Simulation summary

With PBEsol0, we obtain for AlCdSbSe [R3m] (-2.4% biaxial strain in the (0001) plane) a calculated band gap of 1.65 eV.

Calculations on intermetallic ScHf3Ti2 [P-62m] with DFT-r2SCAN yield a calculated band gap of 0.00 eV.

Calculations on beta-cristobalite silicon(IV) oxide [I-42d] (+4.5% biaxial strain in the (100) plane, other dimensions held) with DFT-HSE06 yield a calculated band gap of 6.99 eV. Experimentally, unstrained SiO2 (amorphous, fused silica) has a band gap of 9.0 eV (298 K).

Calculations on ZrTiO4 [C2] (+1.5% biaxial strain in the (001) plane) with evGW0@PBEsol yield a calculated band gap of 5.09 eV. As measured, unstrained ZrTiO4 (alloy, Pbcn) has a band gap of 3.65 eV (diffuse reflectance at room temperature).

With DD-PBE0, we obtain for Cl2PtS2 [C2/m] (+1.6% uniaxial strain along [010]) a calculated band gap of 1.15 eV.

With v2-sregTM, we obtain for AlIn5P4Sb2 [P3m1] a calculated band gap of 0.00 eV.

Calculations on HfNb3CN3 [P3m1] (on the lattice of HfZr3CN3) with DFT-HSE06 yield a calculated band gap of 0.00 eV.

With GW (G₀W₀@HSE06), we obtain for TaIrSi (tantalum iridium silicide) [F-43m] (-2.25% biaxial strain in the (001) plane) a calculated band gap of 1.04 eV.

Calculations on 3R-niobium(IV) sulfide (+4.5% shear strain between [11-20] and [0001]) with optB86b-vdW yield a calculated band gap of 0.00 eV. Experiment gives unstrained NbS2 (phase not stated) a band gap of 0 eV (a metal, no gap).

Calculations on intermetallic Pd2Ni [I4/mmm] (+1% uniaxial strain along [001]) with OFR2 yield a calculated band gap of 0.00 eV.

With WC, we obtain for intermetallic LuRuIn5 [P4/mmm] (on the lattice of LaRuIn5) a calculated band gap of 0.00 eV.

With DFT-HSE06, we obtain for AgAuBi2O4 (silver gold bismuth oxide) [C2/m] a calculated band gap of 2.34 eV.